Calculations on hexagonal Ta₆AlGaP (P6̄) with r2SCAN meta-GGA yield a formation enthalpy of -0.44 eV/atom. With TPSSh, we obtain for BaSrTe2 (P4/mmm) a V/N of 41.0 Å^3/atom. Calculations on Pr4Ni13B4 (Cmmm) with DFT (PBE) (remark: 4f levels left out) yield a calculated gap between occupied and unoccupied bands at the sampled k-points (may overestimate the band gap, reported as 0 below 0.1 eV) of 0.00 eV. Calculations on NiSnBiSb (Pm) with MACE-MPA-0 (machine-learned potential) yield a V/N of 30.2 Å^3/atom. With r2SCAN meta-GGA, we obtain for orthorhombic CdP₂ (Pna2₁) (+1% biaxial strain in the (100) plane) a V/N of 23.6 Å^3/atom. As measured, unstrained CdP2 (Pna21) has a volume of 23.07 Å³/atom (diffraction). Calculations on cubic Ni₃AuN (Pm3̄m) with vdW-DF-C09 yield a DOS near E_F (about ±0.4 eV) of 1.162 states/eV per atom. With DFT (PBEsol), we obtain for orthorhombic PbMgSn₂S₄ (Cmmm) (remark: without LO-TO splitting) a top zone-centre optical mode of 241 1/cm. Calculations on rhombohedral AsS₂ (R3̄m) with optB86b-vdW yield a DOS near E_F (about ±0.2 eV) of 0.552 states/eV per atom. Calculations on tetragonal CrPd₃ (I4/mmm) (at 5 GPa) with PBEsol+DMFT yield a largest screened d-shell local moment in the paramagnetic phase of 4.170 Bohr magnetons and an instantaneous d-shell moment (maximum over sites) of 4.285 Bohr magnetons. With DFT-LDA, we obtain for a 2D form of Hg₆TeS₃Se₂ (+0.8% biaxial strain in its plane) an electron effective mass m* of 0.22 m0. With rVV10, we obtain for C16H6Cl2N4 (P21/c) a m_h* (harmonic average over directions) of 3.006 m0. With SCAN, we obtain for rhombohedral YFe₃ (R3̄m) a DOS near E_F (about ±0.4 eV) of 0.929 states/eV per atom, a spin polarization near E_F of -64.08 % and a largest local magnetic moment (spin contribution) of 2.585 Bohr magnetons. Measurements on it find an ordered moment of 1.77 μB (polycrystal, for Fe, 2 K, mean over Fe sites). Calculations on cubic HoMn₂ (Fd3̄m) with PET-OMat-S (machine-learned potential) yield a formation enthalpy of 0.03 eV/atom. With HSE06 hybrid DFT, we obtain for PbHg2MgTe4 (R3m) a V/N of 37.8 Å^3/atom. With DFT (PBEsol), we obtain for tetragonal HfZrIr₂Co₂In₂ (P4̄m2) a modulus of rigidity (Hill average) of 71.48 GPa, a Hill Young's modulus E_H of 190.5 GPa, an elastic stiffness coefficient c11 of 303.9 GPa, an elastic stiffness coefficient c12 of 106.0 GPa, an elastic stiffness coefficient c13 of 160.4 GPa and an elastic stiffness coefficient c33 of 247.4 GPa. With r2SCAN+D3(BJ), we obtain for SrIn2O4 (C2/m) an electron effective mass m* of 0.26 m0.